{"formula": "ZnO", "xc": "DFT-PBEsol", "volume [Å³ per atom]": 11.8, "lab value": "volume = 11.90 Å³/atom (293 K, diffraction)"}